Within optB88-vdW, Hf3CoPd2Ge3 (space group Amm2) (on the lattice of Ti3CoPd2Ge3) is found to have an average DOS within approximately ±0.2 eV of the Fermi level of 0.561 states/eV per atom.

Within PBE+D3(BJ), 2H-WSSe is found to have an average volume per atom of 18.6 Å^3/atom.

Within PET-OMAD-S+D3(BJ) (machine-learned potential), monoclinic ordered Bi2Se1.5Te1.5 (space group P2/m) is found to have a Voigt–Reuss–Hill shear modulus of 21.53 GPa and an E_Hill of 55.60 GPa.

Within SevenNet-l3i5 (machine-learned potential), EuPbS2 (space group R-3m) (-1.5% biaxial strain in the (0001) plane) is found to have an average volume per atom of 26.2 Å^3/atom.

A free-standing 2D crystal of Bi5SbTe9 was studied in DFT (PBE), where its theoretical E_gap equals 0.85 eV.

In the lab, HfSe2 (P-3m1) shows a smallest direct gap of 2.02 eV (1T, reflectivity). CdI2-type hafnium(IV) selenide was studied in DFT (PBE), where its theoretical minimum direct band gap equals 1.413 eV.

SrAl2PbO6 (space group P4/mmm) was studied in SevenNet-l3i5 (machine-learned potential), where its bulk modulus B equals 161 GPa.

Cs6CdZnBr10 (space group I-42m) (+1% biaxial strain in the (001) plane) was studied in PET-OMAD-S (machine-learned potential), where its energy difference ΔE with respect to the unstrained lattice equals 0.317 meV/atom and its average in-plane stress (tensile positive) equals 0.126 GPa.

monoclinic In2SrBaO5 (space group Cc) (+1.5% uniaxial strain along [100], other dimensions held) was studied in SevenNet-0 (machine-learned potential), where its energy difference ΔE with respect to the unstrained lattice equals 1.570 meV/atom and its axial stress under uniaxial loading (tensile positive) equals 1.952 GPa.

Within PBE+D3, monoclinic Ge3Si2C3 (space group Pm) (remark: doubtful: it includes the strain energy of another functional's geometry) is found to have a formation energy per atom of 0.43 eV/atom.

ZrPt3Se8 (space group C2/m) was studied in PBE+D3(BJ), where its shortest Pt nearest-neighbour distance equals 2.496 Å and its maximum first-shell Pt–neighbour separation r_max equals 2.600 Å.

Within MACE-MPA-0 (machine-learned potential), YScO3 (space group R-3c) is found to have an average volume per atom of 12.8 Å^3/atom.